Simulation summary

* pyrochlore Ni2Hg2OF6: PBE+U volume 13 Å³/atom; vs measured: volume 12.51 Å³/atom (diffraction)
* ZnCd2 (space group I4/mmm): r²SCAN density of states N(E) averaged over approximately E_F ± 0.2 eV 0.342 states/eV per atom, average Fermi velocity 13.45 10⁵ m/s
* BaSi2 (space group P6/mmm), at 1 GPa: RPBE (remark: without LO-TO splitting) highest Γ-point phonon frequency 386 cm⁻¹; vs measured: BaSi2 (orthorhombic, Pnma): highest zone-centre phonon 486 cm⁻¹ (film, Raman microscopy)
* ordered SnS0.5Te0.5 (space group P4/mmm): MACE-MPA-0 (machine-learned potential) E_form -0.3 eV atom⁻¹
* L12 Pt3Cu (space group Pm-3m): MEAM (force field) volume 14 Å³/atom
* TaWSe2Te2 (space group P3m1): r²SCAN (remark: doubtful) density of states N(E) averaged over approximately E_F ± 0.4 eV 0.423 states/eV per atom
* ZrSSe, 2D slab, +1.6% in-plane biaxial strain: WC (remark: doubtful) electron affinity 5.1 eV
* Zr3O (space group R32): GGA-PBE E_form -1.4 eV atom⁻¹
* PbSe, sheet: r²SCAN orientationally averaged effective hole mass (harmonic average) 0.149 m₀
* ZnTe (space group F-43m), -0.8% uniaxial strain along [001]: PBE0 theoretical electronic band gap 2.5 eV; vs measured: unstrained ZnTe (zincblende, F-43m): band gap 2.3 eV
* TiHfSr2O6 (space group P4/mmm): GGA-PBEsol average electron effective mass 0.61 m₀
* WHfS4 (space group P-3m1), on the lattice of WMoS4: r2SCAN+D3(BJ) average nearest-neighbor distance ⟨d_NN⟩ 2.432 Å, mean bond length between the Hf site and its 6 nearest neighbours 2.462 Å